Calculated properties

We ran r²SCAN on Ta2W5 (R-3m) and found that its atomic volume is 16.4 Å3/atom. We ran OFR2 on Rb₂MoOCl₅ (I4mm, No. 107) and found that its directionally averaged hole effective mass (harmonic mean) is 2.398 mₑ and its maximum site-projected spin moment is 0.832 μ_B. When Sb₂Ga₂SSe₅ (P-3m1, No. 164) (+1% uniaxial strain parallel to [11-20]) is calculated with rev-vdW-DF2, the density of electronic states g(E) within roughly 0.2 eV on either side of the Fermi level is 0.182 states/eV per atom, the strain energy Es is 0.522 meV per atom and the axial stress under uniaxial loading (tensile positive) is 0.709 GPa. When Cu4ZnCdSi2S4Se4 (P1) is calculated with HSE06, the theoretical direct band gap is 1.973 eV. When SnPt₂S₂Se₄ (P3m1, No. 156) (-1.2% uniaxial strain parallel to [1-100]) is calculated with r²SCAN+D3(BJ), the atomic volume is 21.8 Å3/atom. In the lab, CClN (Pmmn) at ambient pressure shows a highest zone-centre phonon of 2210 cm⁻¹ (polycrystal, 78 K, Raman). We ran PET-OMat-S+D3(BJ) (machine-learned potential) on CClN (Pmmn, No. 59) (under an applied pressure of 4.5 GPa) (remark: without LO-TO splitting) and found that its highest phonon wavenumber at q = 0 (without LO–TO splitting) is 2260 cm^-1. We ran PBEsol on CaTaNbFe₃ (I4/mmm, No. 139) (in the unit cell of CaTaNbRu₃) (remark: doubtful) and found that its density of electronic states g(E) within roughly 0.4 eV on either side of the Fermi level is 1.165 states/eV per atom, its spin polarization ratio near the Fermi energy is -2.85 % and its maximum site-projected spin moment is 0.905 μ_B. When FeNiSn (F-43m, No. 216) is calculated with PBEsol, the density of electronic states g(E) within roughly 0.2 eV on either side of the Fermi level is 1.723 states/eV per atom, the mean carrier speed at the Fermi energy is 1.748 10⁵ m/s, the spin polarization ratio near the Fermi energy is -76.32 %, the Hill shear modulus is 41.30 GPa, the Young's modulus E in the Hill approximation is 111.9 GPa and the stiffness matrix element C11 is 182.0 GPa.